Calculated properties

PET-OMAD-S+D3(BJ) (machine-learned potential) predicts that AgI in Cmme, orthorhombic (remark: doubtful: it relaxed to a cell whose proportions differ from the given one's by over 8%; without LO-TO splitting) has a highest optical phonon frequency at Γ of 222 cm^-1. In experiments on AgI (P63mc), the highest zone-centre phonon is 112 cm⁻¹ (nanostructure, Raman scattering).
DFT-PBEsol gives RuPtZnAl in F-43m, cubic a room-temperature resistivity of 4 μΩ·cm.